compound & space group & case & functional & remark & result & measured \\
\hline
cesium potassium gold phosphide CsKAuP & Ama2, orthorhombic & - & r²SCAN & without LO-TO splitting & highest-frequency Γ mode without LO–TO splitting 302 1/cm & - \\
cesium strontium calcium chloride Cs$_2$SrCaCl$_6$ & Fm$\bar{3}$m, cubic & - & PBEsol & - & ΔE$_f$ -2.33 eV/atom & - \\
Zr$_2$Co$_3$Al intermetallic & R$\bar{3}$m, rhombohedral & - & MS-B86bl & - & average volume per atom 14.2 Å³ per atom & - \\
potassium scandium selenide KScSe$_2$ & R$\bar{3}$m, rhombohedral & cell parameters taken from KScS$_2$ & HSE06 & - & calculated band gap 1.97 eV & - \\
Sn$_2$Ge$_2$SeTe$_3$ & R3m, rhombohedral & - & HSE12+SOC & - & calculated band gap 0.51 eV & - \\
chromium silicide Cr$_3$Si & Pm$\bar{3}$n, cubic & ε$_{biax}$ = -1% in the (111) plane & BLYP & - & average volume per atom 11.8 Å³ per atom & unstrained Cr3Si (Pm-3n): volume = 11.81 Å³/atom (diffraction) \\
rubidium barium arsenide RbBaAs & P4/nmm, tetragonal & - & r²SCAN & without LO-TO splitting & highest-frequency Γ mode without LO–TO splitting 122 1/cm & - \\
barium titanium fluoride BaTiF$_6$ & R$\bar{3}$m, rhombohedral & uniaxially strained by +2.4% along [11$\bar{2}$0] & evGW@r2SCAN & - & calculated lowest direct bandgap 10.99 eV & - \\
molybdenum niobium nitride Mo$_3$NbN$_4$ & I4/mmm, tetragonal & - & HISS & - & average volume per atom 9.9 Å³ per atom & - \\
GePb$_2$Te$_3$ & P$\bar{3}$m1, trigonal & at 4 GPa & CAM-B3LYP & - & calculated band gap 3.08 eV & - \\
rubidium zinc chloride Rb$_2$ZnCl$_4$ & I4/mmm, tetragonal & - & vdW-DF-cx & - & ΔE$_f$ -2.06 eV/atom & - \\
aluminum germanide Al$_3$Ge & Pm$\bar{3}$m, cubic & - & r²SCAN & doubtful & λ$_{ep}$ 1.016; electronic MFP λ$_e$ (T = 300 K) 8.588 nm & - \\
In$_2$Al$_2$N$_3$P & Cm, monoclinic & uniaxially strained by +1% along [001] & PBEsol & - & average volume per atom 15.1 Å³ per atom & - \\
SrIn2O4 & Pnma & - & PBEsol & without LO-TO splitting & highest-frequency Γ mode without LO–TO splitting 587 1/cm & - \\
LiLa$_2$C$_3$O$_9$F & P$\bar{6}$m2, hexagonal & - & HSE06+BSE & doubtful & binding energy E$_b$ of the lowest-energy direct exciton 1.359 eV; n at 589 nm including e–h interaction 1.768 & - \\
MgPtZn intermetallic & Amm2, orthorhombic & - & HSE06 & - & density of electronic states g(E) within roughly 0.2 eV on either side of the Fermi level 0.219 states/eV per atom & - \\
Ta$_3$Nb$_5$Pt$_2$ intermetallic & Amm2, orthorhombic & - & r²SCAN & - & ΔE$_f$ -0.24 eV/atom & - \\
Sc2SbS & R3m & - & HISS & - & calculated band gap 0.00 eV & - \\
half-Heusler TiPdGe & - & - & LDA & - & electron effective mass 1.17 m₀ & - \\
mercury magnesium selenide HgMgSe$_2$ & P3m1, trigonal & - & HSE06 & - & average volume per atom 27.9 Å³ per atom & - \\
ScCu$_2$Al$_3$ intermetallic & P6/mmm, hexagonal & - & PET-OMat-S (machine-learned potential) & - & stiffness matrix element C44 72.00 GPa; polycrystalline Poisson's ratio ν (Hill average) 0.221; polycrystalline longitudinal elastic wave velocity v$_l$ 6.528 km s⁻¹; speed of sound (shear waves, polycrystal) 3.905 km s⁻¹; elastic-constant Debye temperature T$_D$ 511.2 K & - \\
Sc2TiS4 & Cmmm & - & HSE12s & - & calculated band gap 0.00 eV & - \\
cesium cadmium antimonide CsCdSb & P6$_3$/mmc, hexagonal & - & HSE06 & - & cell length a 4.875 Å; unit-cell edge length c 12.00 Å; density ρ 4.934 g/cm^3; nearest-neighbor distance averaged over all atoms 3.248 Å & - \\
ScGaAl2N4 & P3m1 & +1% uniaxial strain along [0001] & r²SCAN & - & lowest ω$_{opt}$(Γ) (< 0 if imaginary) 113.2 1/cm; mean κ$_{lat}$ (T = 300 K) 73.27 W m-1 K-1; basal-plane (⊥ c) lattice thermal conductivity at T = 300 K 93.46 W m-1 K-1; lattice thermal conductivity parallel to c (300 K) 32.87 W m-1 K-1; isotropic average of the lattice thermal conductivity tensor at 300 K in the absence of isotopic disorder 74.89 W m-1 K-1 & - \\